DFT results

Calculations on ordered Sr0.5Ca0.5Te [P4/mmm] with DFT (PBEsol) yield a ΘD (elastic) of 227.3 K.
Calculations on In3PSb2 [P3m1] with DFT (PBEsol) yield a ΘD (elastic) of 212.3 K.
With PET-OMat-S (machine-learned potential), we obtain for GaAlPN [Pmm2] a ΘD (elastic) of 552.3 K.
With MEAM (force field), we obtain for B1 AlN a ΘD (elastic) of 1180 K. In the lab, AlN (wurtzite, P63mc) shows a Debye temperature of 1150 K.
With DFT (PBE), we obtain for Y3In2N5 [R-3m] a ΘD (elastic) of 480.1 K.
Calculations on In2AlBSb4 [Cm] with PET-OMAD-S (machine-learned potential) yield a ΘD (elastic) of 225.1 K.
Calculations on In4Ga3AlN8 [Pm] with GFN1-xTB (tight binding) yield a ΘD (elastic) of 346.2 K.
With DFT (PBE), we obtain for NbP [P6_3/mmc] a ΘD (elastic) of 419.0 K.
Calculations on Al6P5As [C222] with PET-OMat-S (machine-learned potential) yield a ΘD (elastic) of 506.2 K.
With DFT (PBEsol), we obtain for ScYN2 [P3m1] a ΘD (elastic) of 457.4 K.
Calculations on In3P2As [C222] with PET-MAD-S 1.6 (machine-learned potential) yield a ΘD (elastic) of 262.0 K.
Calculations on Si [Ia-3] with DFT (PBE) yield a ΘD (elastic) of 608.3 K. As measured, it has a Debye temperature of 517 K (polycrystal, calorimetric, low-temperature heat capacity).
With GFN1-xTB (tight binding), we obtain for Al4P3As [Cm] a ΘD (elastic) of 438.1 K.
With DFT (r2SCAN), we obtain for Pb2ZrTiO6 [Cm] a ΘD (elastic) of 315.5 K.
With DFT (PBEsol), we obtain for GaInY2N4 [P2/m] a ΘD (elastic) of 442.6 K.
Calculations on Ga2BP3 [Cc] with PET-OMAD-S (machine-learned potential) yield a ΘD (elastic) of 514.1 K.